Computed values

formula & symmetry & case & functional & remark & result & experimental value \\
\hline
GaLaLi2S4 & I-42m, no. 121 & - & r2SCAN & - & volume 20.0 Å³ per atom & - \\
Cs5GdSe4 & P-4m2, no. 115 & - & PBE & - & formation energy -1.29 eV per atom & - \\
Sr$_{2}$Mn$_{2}$As$_{2}$O & P2$_{1}$/m, #11 & - & r2SCAN & - & largest atomic moment 3.93 μB; magnetisation 0.00 T; lead of parallel spins over the best other order -460 meV per magnetic atom & - \\
ZrTaN$_{2}$ & Pnma, #62 & - & r2SCAN & - & formation energy -1.57 eV per atom & - \\
GaS & Pnnm & - & r2SCAN & - & net magnetic moment 0.00 μB per atom & - \\
ordered SiSe$_{0.5}$S$_{1.5}$ & C2, #5 & - & DD-r2SCANH with spin-orbit coupling & - & excess of the least direct gap over the band gap by DD-r2SCANH 0.12 eV & - \\
GdFeB4 & Pbam & - & r2SCAN & the magnetic order is undecided & net magnetic moment 0.91 μB per atom & - \\
Li5TiAg4 & P4/nmm & - & r2SCAN & - & net magnetic moment 0.00 μB per atom & - \\
LiFeCl4 & P21/c & - & r2SCAN+U+rVV10 & - & density 2.78 g/cm³; energy above competing phases 36 meV/atom & - \\
ScHf2B6 & P63/mmc & - & r2SCAN & - & bulk modulus 237 GPa & - \\
RbIO$_{3}$ & R3m, #160 & - & r2SCAN & - & bulk modulus 27 GPa & - \\
NbSiS$_{2}$Br$_{6}$ & P$\bar{1}$, #2 & - & HSE06 & - & calculated least direct gap 2.62 eV & - \\
T-YTaO$_{4}$ & - & - & r2SCANh & - & volume 12.3 Å³ per atom & YTaO4 (P2/c): volume 12.25 Å³/atom (diffraction) \\
MnFe(BO$_{3}$)(CO$_{3}$) & P2/c, #13 & transition: Néel & r2SCAN+U fit to orders, Monte Carlo & - & Néel temperature by the fit to orders 206 K & - \\
TlF$_{3}$ & R$\bar{3}$c, #167 & - & r2SCAN+rVV10 & - & density 7.23 g/cm³; energy above competing phases 65 meV/atom; cohesive energy 3.25 eV/atom & TlF3 (Pnma): density 8.65 g/cm³ (298 K) \\
NaLi$_{4}$Mg(BO$_{3}$)(CO$_{3}$)$_{2}$ & Pm, #6 & spin polarisation off & HSE06 & - & calculated least direct gap 6.15 eV; density 2.36 g/cm³ & - \\
KAuTe & Cmcm, #63 & - & PBE & - & formation energy -0.67 eV per atom & - \\
SrCaCu & Fmmm, #69 & - & PBE & - & net magnetic moment 0.00 μB per atom & - \\
RbScSiO$_{4}$ & P31c, #159 & - & DD-r2SCANH with spin-orbit coupling & - & excess of the least direct gap over the band gap by DD-r2SCANH 0.00 eV & - \\
Na$_{3}$Ni$_{4}$O$_{8}$(O$_{2}$) & Cm, #8 & - & r2SCAN & - & volume 15.1 Å³ per atom & - \\
BaAgP & I41md & - & r2SCAN+rVV10 & - & bulk modulus 59 GPa & - \\
Cs2S3 & Cmc21 & - & PBE & - & calculated band gap 1.36 eV & - \\
BaBi2Ta2O9 & I4/mmm & - & HSE06 & - & calculated band gap 3.53 eV & - \\
AgFeSe2 & Pmc21 & - & r2SCAN & - & largest atomic moment 3.44 μB; magnetisation 0.00 T; lead of parallel spins over the best other order -437 meV per magnetic atom & - \\
NiMnVO$_{5}$ & C2/c, #15 & - & r2SCAN+U & - & formation energy -1.97 eV per atom & - \\
CsCo2S2 & I4/mmm & - & PBE & - & volume 20.0 Å³ per atom & - \\
TlBiF$_{4}$ & P4/mmm, #123 & - & r2SCAN & - & calculated least direct gap 4.33 eV & - \\
chalcopyrite AgGaS$_{2}$ & I$\bar{4}$2d, #122 & - & HSEsol & - & calculated least direct gap 2.18 eV; density 4.79 g/cm³; energy above competing phases -89 meV/atom & band gap 2.73 eV (direct), density 4.58 g/cm³ \\
Li$_{3}$Ni$_{4}$MnO$_{8}$ & P1, #1 & - & r2SCAN & - & largest atomic moment 2.51 μB; magnetisation 0.00 T; lead of parallel spins over the best other order -52 meV per magnetic atom & - \\
YI$_{3}$ & R$\bar{3}$, #148 & - & HSE06+D3 & - & calculated band gap 3.47 eV & - \\
GaTcI$_{3}$Cl$_{4}$ & P2$_{1}$/m, #11 & - & r2SCAN+rVV10 & - & density 4.20 g/cm³; energy above competing phases 42 meV/atom; cohesive energy 2.94 eV/atom & - \\
Ca4Mg12ZrAl12 & I-43m & - & r2SCAN & - & formation energy -0.16 eV per atom & - \\